Task: estimate the hybrid DFT (HSE06) result for tetragonal Sr2GaNbO6 [#87].
Answer: calculated lowest direct bandgap 5.046 eV
In the lab, Sr2GaNbO6 (I4/m) shows a band gap of 3.8 eV (powder, diffuse reflectance).

Task: estimate the v2-sregTM result for tetragonal Ta4Mn [#87].
Answer: calculated band-gap energy 0.00 eV